With r2SCAN, we obtain for the Fe-Ru compound FeRu3 in P6_3/mmc a V/N of 13.1 Å3/atom.
Calculations on Al2BN3 in P21 with r2SCAN yield a V/N of 9.8 Å3/atom.
With r2SCAN+rVV10, we obtain for Zr4Sc2O8Se2S in P3m1 a V/N of 14.2 Å3/atom.
Calculations on OsTh3H4O4 in P4/mmm with r2SCAN+rVV10 yield a V/N of 11.9 Å3/atom.
With r2SCAN, we obtain for barium bismuth selenide (Ba3Bi2Se6) in C2/m (spin-restricted) a V/N of 34.5 Å3/atom.
With r2SCAN, we obtain for the Li-Co-Rh-Ga compound Li2Co2Rh2Ga5 in Cmcm a V/N of 13.1 Å3/atom.
Calculations on silver vanadium oxide (Ag3VO4) in R3m with r2SCAN yield a V/N of 14.8 Å3/atom. When Ag3VO4 (C2/c) is measured, the volume is 14.55 Å³/atom (153 K, diffraction).
Calculations on V2Ti4Sc2La2Sr5Sb2O17 in I4/mmm with r2SCAN yield a V/N of 14.4 Å3/atom.
Calculations on AgNaSiF6 in Pna2_1 with r2SCAN yield a V/N of 12.7 Å3/atom.
Calculations on KP3I4 in P2_1/c with r2SCAN+rVV10 yield a V/N of 35.4 Å3/atom.
Calculations on nickel iron ruthenium oxide (Ni2FeRuO6) in R3 with r2SCAN+U yield a V/N of 10.1 Å3/atom.
Calculations on ScTi3O6 in C2 with r2SCAN+U yield a V/N of 11.5 Å3/atom.
With r2SCAN, we obtain for MoRu2Cu in P4/mmm a V/N of 13.6 Å3/atom.
With r2SCAN, we obtain for silver ruthenium tantalum oxide (AgRuTaO5) in P2_1/c a V/N of 11.9 Å3/atom.
Calculations on manganese scandium sulfide (Mn2Sc2S5) in P-4m2 with r2SCAN+rVV10 yield a V/N of 20.9 Å3/atom.
Calculations on zinc oxide (Zn5O4) in P3m1 with r2SCAN yield a V/N of 12.9 Å3/atom.
Calculations on the Ag-Pd-Al compound Ag2PdAl in P4mm with r2SCAN yield a V/N of 15.8 Å3/atom.
With r2SCAN+U+rVV10, we obtain for cobalt zirconium niobium fluoride (Co2ZrNbF12) in R-3 a V/N of 13.3 Å3/atom.
With r2SCANh, we obtain for Mg2ZnO3 in R3m a V/N of 11.7 Å3/atom.
With r2SCAN, we obtain for zinc iridium molybdenum sulfide (ZnIrMoS4) in Imm2 a V/N of 18.2 Å3/atom.
With r2SCAN, we obtain for ReMnGe2 in P21/c a V/N of 15.4 Å3/atom.
Calculations on cobalt manganese sulfide (CoMn2S3) in P-4m2 with r2SCAN+rVV10 yield a V/N of 19.8 Å3/atom.
Calculations on strontium cobalt phosphide (Sr5CoP4) in P1 with r2SCAN yield a V/N of 29.2 Å3/atom.
Calculations on GeV2Se5 in P-1 with r2SCAN+rVV10 yield a V/N of 21.9 Å3/atom.